Computed values

AM05 run on PbAgAs (P4_2/mmc), external pressure of 3 GPa (remark: doubtful) finished: DOS within ~0.2 eV of EF = 0.267 states/eV per atom
GW (G0W0 from PBE) run on CuSbOSe (R3m), at 8 GPa finished: calculated band-gap energy = 0.6 eV
PET-OMat-S (machine-learned potential) run on K2AgSbCl6 (Fm-3m), at 4 GPa finished: lowest Γ-point phonon frequency excluding acoustic modes (imaginary reported as negative) = -78.06 1/cm
HSE06@PBE run on Ga2SeS (P-6m2), -0.5% (0001) biaxial strain finished: calculated band-gap energy = 2.0 eV
r2SCAN meta-GGA run on calcite-type GaBO3, +3% (0001) biaxial strain finished: electron effective mass = 0.48 m_e
DFT (PBEsol) run on CaSrO2 (Pnma) finished: ΔEf = -2.8 eV per atom
DFT (PBEsol) run on Pb3ZnTe4 (Cmmm) finished: ΔEf = -0.3 eV per atom
DFT-LDA run on Mo2SSe3, ultrathin sheet, ε = +3.2% along the shortest lattice translation, zero transverse strain (remark: doubtful) finished: IP = 5.4 eV
MACE-MPA-0 (machine-learned potential) run on TaSnBa2O6 (P4/mmm) finished: ΔEf = -2.7 eV per atom
SevenNet-0 (machine-learned potential) run on Zn2SnGeO6 (R3) finished: bulk modulus B = 146 GPa
DFT (PBEsol) run on TaNb2P3 (Imm2), +1.5% shear strain between [010] and [100] finished: total energy per atom referenced to zero strain = 2.207 meV atom⁻¹, τ_shear = 3.039 GPa
PET-MAD-S 1.6 (machine-learned potential) run on KBiO2 (R-3m), at 5 GPa (remark: without LO-TO splitting) finished: highest Γ-point phonon frequency = 433 1/cm
SCAN run on SrPbTi2O6 (P4/mmm) finished: volume per atom = 12 Å³/atom
DFT (PBEsol) run on MnNaH3 (Pm-3m), +0.75% (111) biaxial strain (remark: not the ground state) finished: magnetic moment per atom = 0.0 μ_B/atom
DFT (PBEsol) run on Ba2PbZr3O9 (P4/mmm), at 10 GPa (remark: doubtful) finished: hole effective mass mh* harmonically averaged over directions = 1.551 m_e
DFT (PBE) run on Sn3HfO8 (Pmmm), sheared by +0.75% between the [100] and [001] axes (remark: doubtful: the differences between the cells may be largely numerical noise or rounding) finished: electron effective mass = 0.24 m_e
DFT (PBEsol) run on CsCl-type FeCo, external pressure of 10 GPa finished: DOS within ~0.2 eV of EF = 0.753 states/eV per atom, mean magnitude of the group velocity on the Fermi surface = 3.739 10⁵ m/s, spin polarisation in the vicinity of the Fermi level = -57.87 %, largest local spin magnetic moment μ_spin = 2.693 μ_B [lab value: FeCo (Pm-3m) at ambient pressure: ordered moment = 2.9 μB (for Fe)]
DFT (PBEsol) run on Cd3Na (Pm-3m) (remark: without LO-TO splitting) finished: highest Γ-point phonon frequency = 191 1/cm
PET-OMat-S (machine-learned potential) run on GaPtOsMn (R3m) finished: volume per atom = 14 Å³/atom
HSE06@PBE run on SnSi3C4 (P-43m), ε_[111] = +0.8%, uniaxial finished: calculated lowest direct bandgap = 2.515 eV
DFT (PBE) run on Nb3TaN4 (Pmm2), ε_[010] = +3%, uniaxial finished: total energy per atom referenced to zero strain = 18.43 meV atom⁻¹, stress along the uniaxial loading direction (positive for tension) = 17.77 GPa
PET-OMat-S (machine-learned potential) run on Ge3C (P6_3mc) finished: ΔEf = 0.5 eV per atom
PBE+U run on Cu2O (Pn-3m), ε_[111] = -3%, uniaxial finished: calculated band-gap energy = 0.8 eV [lab value: unstrained Cu2O (cuprite, Pn-3m): band gap = 2.15 eV (time-resolved two-photon photoemission)]
PET-OMat-S (machine-learned potential) run on Bi3Mg2Ba3 (P-4m2), external pressure of 6 GPa finished: volume per atom = 33 Å³/atom